DFT results

Crystal, Symmetry, Case, experiment, Method, Remark, Result
tetragonal MoPtAl2, "P4/mmm, No. 123", -, -, DFT-r2SCAN, "doubtful: differences from other cells or methods may come from unequal k-meshes, smearings or other settings", minimum optical phonon frequency ω_min at the Γ point (imaginary modes negative) 113.2 cm^-1
tetragonal SrCaSb, "I4/mmm, No. 139", -, -, BEEF-vdW, without LO-TO splitting, highest-frequency Γ mode without LO–TO splitting 206 cm^-1
hexagonal K3P, "P63/mmc, No. 194", -, -, DFT-PBEsol, -, minimum optical phonon frequency ω_min at the Γ point (imaginary modes negative) 59.42 cm^-1
Ga3AlAs2Sb2, P3m1, -2% biaxial strain in the (11-20) plane, -, PET-MAD-S 1.6 (machine-learned potential), without LO-TO splitting, highest-frequency Γ mode without LO–TO splitting 381 cm^-1
trigonal Co2NiSi6, "P-3m1, No. 164", -, -, DFT-r2SCAN, -, density of states within about 0.2 eV of the Fermi energy 0.209 states/eV per atom
alpha-MnSe, -, -, volume = 20.66 Å³/atom (diffraction), DFT-PBEsol, not the ground state, V/N 17.9 Å³ per atom
rhombohedral Be2Mg3Se5, "R3m, No. 160", -, -, DFT-HSE06, -, calculated minimum vertical band gap 3.656 eV
In5Al3Sb8, Cm, -, -, DFT-HSE06, without LO-TO splitting, highest-frequency Γ mode without LO–TO splitting 313 cm^-1
trigonal AgTlGeH6, "P312, No. 149", -, -, TASK, -, density of states within about 0.2 eV of the Fermi energy 0.049 states/eV per atom
tetragonal TiMnPt2, "I4/mmm, No. 139", -, -, DFT-HSE06, -, net magnetic moment μ 1.16 Bohr magnetons per atom
trigonal TiPt2Se3Te3, "P3m1, No. 156", on the lattice of HfPt2Se3Te3, -, rVV10, -, minimum optical phonon frequency ω_min at the Γ point (imaginary modes negative) 21.82 cm^-1
Mg2PN3, Cmc21, -, -, DFT-r2SCAN, -, "minimum optical phonon frequency ω_min at the Γ point (imaginary modes negative) 241.4 cm^-1; κl,avg (300 K) 27.44 W/(m·K); average κL at 300 K (isotopically pure) 28.15 W/(m·K)"